First-principles data

Nb3B4 (Immm), (100) plane strained biaxially by -2.4% by WC -> density of states within about 0.2 eV of the Fermi level 0.279 states/eV per atom
Hf3CO2 (Immm), +2% biaxial (001) strain at constant perpendicular cell length by CHGNet 0.3.0 (machine-learned potential) -> energy relative to the unstrained cell 11.88 meV/atom, mean in-plane stress, positive in tension 7.644 GPa
Sr2PtAl2Ga (P-6m2) by r2SCAN -> density of states within about 0.2 eV of the Fermi level 0.628 states/eV per atom
Ta2O5 (Cmmm) by revPBE0 -> computed smallest direct gap 5.003 eV [measured: Ta2O5 (Amm2): band gap 4.0 eV (powder, diffuse reflectance)]
YAgAu2 (P4/mmm) by HSE06 -> computed band gap 0.00 eV
MgZn2Se3 (I-4m2), (001) plane strained biaxially by -1% by WC -> computed smallest direct gap 1.532 eV
HfSnPtSe6 (Cm) by TASK -> hole mass (harmonic mean over directions) 0.611 m_e
MgTi2Sn (P4/mmm), constrained to the MgSc2Sn lattice by revTPSS -> spin polarisation near the Fermi level -13.14 %
CGe2Si5 (P3m1) by GFN1-xTB (tight binding) -> volume 20.2 Å³ per atom
Cd4ZnSe2Te3 (R3m) by optB88-vdW (remark: doubtful: it includes the strain energy of another functional's geometry) -> formation energy -0.48 eV per atom
Ba4PC (P2/m) by BEEF-vdW -> formation energy -0.20 eV per atom
Gd2Mn2Si5Ge (Amm2) by HSE03 -> density of states within about 0.2 eV of the Fermi level 0.464 states/eV per atom, spin polarisation near the Fermi level -48.58 %, largest spin moment on one atom 6.965 μB
SrCuBi (I41md) by PET-OMat-S (machine-learned potential) -> elastic constant C44 18.46 GPa, Poisson's ratio (Hill average) 0.275, longitudinal speed of sound in a polycrystal 3.093 km/s, transverse speed of sound in a polycrystal 1.724 km/s, elastic Debye temperature 186.9 K
VCr3W2 (Amm2) by WC (remark: doubtful: it includes the strain energy of another functional's geometry) -> formation energy 0.00 eV per atom
Na2Cu2ZrO4 (C2/m) by rev-vdW-DF2 (remark: doubtful: it includes the strain energy of another functional's geometry) -> formation energy -1.91 eV per atom
NaCl-type BaO, +1% biaxial (110) strain at constant perpendicular cell length by LDA -> energy relative to the unstrained cell 2.448 meV/atom, mean in-plane stress, positive in tension 1.875 GPa
KLiO (Cmce), +0.75% shear strain between [100] and [010] by N12 -> mean electronic relative permittivity 2.965, long-wavelength refractive index (mean over directions) 1.722
Ba2Bi3 (Immm), +1% biaxial strain in the (001) plane by r2SCAN (remark: without LO-TO splitting) -> highest zone-center phonon frequency 101 cm⁻¹
Cd3Ga3Bi3SeS2 (Cm) by BEEF-vdW -> computed band gap 0.00 eV
kesterite Cu2ZnGeS4 (I-4) by HSE06 -> formation energy -0.59 eV per atom
Ba2SrSc4O9 (R-3m) by HSE06 -> highest zone-centre vibration of the computed cell 754.8 cm⁻¹
AuCu3-type YTl3 (Pm-3m) by LDA -> volume 24.6 Å³ per atom [measured: volume 25.71 Å³/atom (diffraction)]
Ba2Ir2CuRhB4 (C222) by r2SCAN -> density 8.348 g/cm³, mean distance to the nearest neighbour 2.351 Å, lattice constant a 5.437 Å, lattice constant b 11.70 Å, lattice constant c 5.434 Å, mean distance from the Cu site to its 4 nearest neighbours 2.135 Å
rhombohedral Al4C3, -1.5% strain applied along the [1-100] axis by optB88-vdW -> energy relative to the unstrained cell 2.341 meV/atom, uniaxial stress, positive in tension -4.375 GPa